[GFN1-xTB (tight binding)] triclinic Ga5NPAs3 (space group P1, #1), P1 configuration, 40% heteroatomic pairs: energy per atom referenced to the Cm-ordered phase with 42% unlike pairs = 1.354 meV atom⁻¹
[PBEsol] Ni2In-type strontium fluoride, external pressure of 3 GPa: calculated band gap = 6.24 eV
[rVV10] triclinic C4H5BrClN3 (space group P-1, #2), biaxial ε∥ = +1.5%, (001) plane: V/N = 12.0 Å³ per atom; vs experiment: unstrained C4H5BrClN3 (P-1): volume = 11.97 Å³/atom (158 K, diffraction)
[PBEsol] orthorhombic Au3Pd3V2 (space group Fmmm, #69): V/N = 15.3 Å³ per atom
[DD-PBE0] tetragonal La2Ba2O5 (space group P4/mmm, #123): calculated band gap = 3.78 eV
[HSE06] L21 SnCuNi2, uniaxial strain ∥ [110]: +3%: calculated band gap = 0.00 eV
[PBEsol] hexagonal CdKCO3F (space group P-6m2, #187): V/N = 13.8 Å³ per atom; vs experiment: volume = 14.44 Å³/atom (293 K, diffraction)
[r2SCAN] orthorhombic CoRhIrV (space group Pmmm, #47), external pressure of 8 GPa: lattice parameter a = 3.572 Å, b = 3.706 Å, cell length c = 3.728 Å, volumetric mass density = 13.62 g/cm³, average nearest-neighbor distance ⟨dNN⟩ = 2.574 Å, shortest Co–neighbor distance in the first coordination shell = 2.574 Å
[OFR2] rhombohedral KNCO (space group R3m, #160): V/N = 19.2 Å³ per atom
[HSE06] Y3Sb2Bi (space group P-3m1): density of states N(E) averaged over approximately EF ± 0.4 eV = 0.105 states/eV per atom
[HSE06] triclinic Cu3Na3P2Se2S6 (space group P1, #1): calculated minimum vertical band gap = 2.993 eV
[HSE06] cubic CoBaNaH6 (space group F-43m, #216), shear strain of +1.12% between the [110] and [001] directions: calculated minimum vertical band gap = 4.428 eV, strain energy = 0.058 meV atom⁻¹, shear stress τ = 0.142 GPa
[mBJ] GeMg4O5 (space group I4/mmm) (remark: doubtful): R at 589 nm = 13.34 %
[PBEsol] trigonal AlGaInP3 (space group P3m1, #156), in the InGaAlAs3 lattice (remark: without LO-TO splitting): top zone-centre optical mode = 378 cm⁻¹
[r2SCAN] tetragonal CrMo4Si3 (space group I4/mcm, #140): V/N = 13.7 Å³ per atom
[MACE-MPA-0 (machine-learned potential)] rhombohedral HgKN3O6 (space group R3, #146): ΔHf = -0.66 eV per atom
[HSE06] cubic Ni5Nb (space group F-43m, #216), external pressure of 6 GPa: density of states N(E) averaged over approximately EF ± 0.2 eV = 0.390 states/eV per atom
[GAM] cubic cesium manganese chloride: net magnetization = 0.00 μB/atom
[r2SCAN] tetragonal Ir5Ta4P5 (space group I-4, #82): calculated minimum vertical band gap = 1.187 eV
[PBE0] trigonal Mg3S2Te (space group P-3m1, #164), uniaxial strain ∥ [11-20]: -2%: calculated band gap = 1.34 eV
[r2SCAN] triclinic Al12PtNi (space group P-1, #2): V/N = 15.1 Å³ per atom
[r²SCAN+D3(BJ)] rhombohedral arsenic (As) (space group R-3m, #166): V/N = 23.6 Å³ per atom; vs experiment: As (Cmce): volume = 22.43 Å³/atom (diffraction)
[TM] monoclinic Ga2Al2N2PAs (space group Pm, #6) (remark: doubtful: it includes the strain energy of another functional's geometry): relative energy E_rel (reference: Cm ordering) = -0.604 meV atom⁻¹
[AM05] ScHfIn4 (space group F-43m): V/N = 22.0 Å³ per atom
[DD-r²SCANH] monoclinic C10H18 (space group P21/c, #14), external pressure of 2 GPa: calculated band gap = 9.59 eV
[PET-OMat-S (machine-learned potential)] monoclinic Ca6LiNa2N3Te3 (space group C2/m, #12) (remark: without LO-TO splitting): top zone-centre optical mode = 408 cm⁻¹
[PBEsol] tetragonal VTiSi (space group P4/nmm, #129): V/N = 14.2 Å³ per atom
[HSE06] Ti6HfAl (space group P-6m2) (remark: doubtful: it includes the strain energy of another functional's geometry): ΔHf = -0.06 eV per atom
[DD-RSH-CAM] hexagonal CuLaO2 (space group P63/mmc, #194): strong-absorption onset (α = 10 μm⁻¹) = 4.959 eV, R at 589 nm = 10.90 %, RI at 589 nm = 1.986, k at 589 nm = 0.000, RI at 193 nm = 1.826, k at 193 nm = 0.673
[LDA] C40H60N2O6 (space group P-1), at 4 GPa: calculated minimum vertical band gap = 1.111 eV; vs experiment: C40H60N2O6 (P-1): optical gap = 1.91 eV (film, optical absorption)
[r2SCAN] tetragonal SnInPd (space group P4mm, #99), external pressure of 4 GPa (remark: doubtful): density of states N(E) averaged over approximately EF ± 0.2 eV = 0.415 states/eV per atom
[PBEsol] orthorhombic Ni4Ti3Ge4 (space group Immm, #71), +1% (001) biaxial strain, out-of-plane dimension fixed: density of states N(E) averaged over approximately EF ± 0.4 eV = 0.616 states/eV per atom, strain energy = 2.557 meV atom⁻¹, mean in-plane stress σ∥ (positive = tensile) = 3.842 GPa